First-principles data

DFT (r2SCAN) run on Hf4N (110) (Pm-3m), terminated by half a plane of Hf over Hf2N finished: change in distance of the outermost Hf atoms from the slab midplane on relaxation = -0.17 Å
DFT (r2SCAN) run on Cu3PO4 (P-3m1) finished: NN P–O separation = 1.54 Å, NN Cu–O separation = 1.97 Å
r2SCAN+rVV10 run on AgSbI (P-1) finished: E_hull = 62 meV/atom, E_coh = 2.59 eV/atom, mass per unit volume = 6.21 g/cm^3, DFT+SOC formation energy = -0.111 eV/atom
hybrid DFT (HSE06) run on stannite-type Cu2ZnSiTe4, substitutional P on the Si site (P_Si) finished: PL FWHM (300 K, electron capture, initial charge +1) = 0.22 eV
DFT (r2SCAN) run on orthorhombic inverse perovskite Ca3GeO (100) (Pnma), terminated by Ca over CaGeO (remark: The ionisation energy lies outside the usual range, so it may be wrong) finished: change in distance of the outermost Ca atoms from the slab midplane on relaxation = -0.34 Å
r2SCAN+rVV10 with HSE06 band edges run on Sr2CaP2 (Ibam), substitutional O on the P site (O_P), at the chemical potential limit most favorable to the defect finished: formation energy E_f of the defect with charge +1 for a Fermi level at the top of the valence band = 0.91 eV, formation energy E_f of the defect with charge 0 for a Fermi level at the top of the valence band = 1.99 eV, formation energy E_f of the defect with charge -1 for a Fermi level at the top of the valence band = 3.75 eV
r2SCAN with HSE06 band edges run on MgMoO4·H2O (P-1), substitutional Li on the Mg site (Li_Mg), at the chemical potential limit most favorable to the defect finished: midgap formation energy = 0.86 eV
DFT (r2SCAN) run on SnV2O6 (10-12) (P-31m), terminated by O over V, O and O finished: surface energy per unit area = 0.66 J m-2
DFT (r2SCAN) run on GdAuIn (10-10) (P-62m), terminated by Gd over Au finished: surface energy per unit area = 1.29 J m-2
hybrid DFT (HSE06) run on Mg3ZnO4 (001) (P4/mmm), terminated by ZnO over MgO, from the bulk band edges finished: electron affinity (EA) = 1.42 eV
r2SCAN+rVV10 with HSE06 band edges run on Ag2InAlSe4 (I-4) finished: p-type pinning energy E_pin(p) − E_VBM = 0.10 eV, n-type doping limit (E_CBM − E_F) = 0.35 eV
r2SCAN+rVV10 run on AgVP2Se6 (P1) finished: magnetic moment per atom = 0.20 Bohr magnetons per atom; vs lab value: AgVP2Se6 (C2): saturation moment per atom = 0.15 μB (isothermal magnetization)
r2SCAN with HSE06 band edges run on Mg3TeO6 (R-3), substitutional Mn on the Mg site (Mn_Mg) finished: ZPL (h⁺ capture at q = 0) = 2.66 eV, reorganization energy for hole capture by the q = 0 defect = 1.31 eV, mean energy of the phonons coupled to hole capture by a centre of charge 0 = 59 meV, lower-bound Huang-Rhys factor for capture of a hole by the defect with charge 0 = 22.3, classical barrier for nonradiative hole capture in charge state 0 = 0.35 eV, luminescence band maximum for radiative capture of a hole by the defect with charge 0 = 1.35 eV
RPA+ on r2SCAN's orbitals run on rhombohedral LiTaO3, interstitial Ag (Ag_i) diffusion, +2 charge state, unpaired electrons: 1 (remark: this method missed its lab check) finished: migration energy within the (0 0 1) plane = 1.70 eV
DFT (r2SCAN) run on zinc-blende CdTe (F-43m), interstitial Ti (Ti_i) diffusion, +2 charge state, unpaired electrons: 2 finished: migration barrier for 3D diffusion = 0.70 eV
RPA+ on HSE06's orbitals run on bixbyite In2O3, interstitial Cu (Cu_i) diffusion, +1 charge state (remark: this method missed its lab check) finished: activation energy for 3D migration = 0.32 eV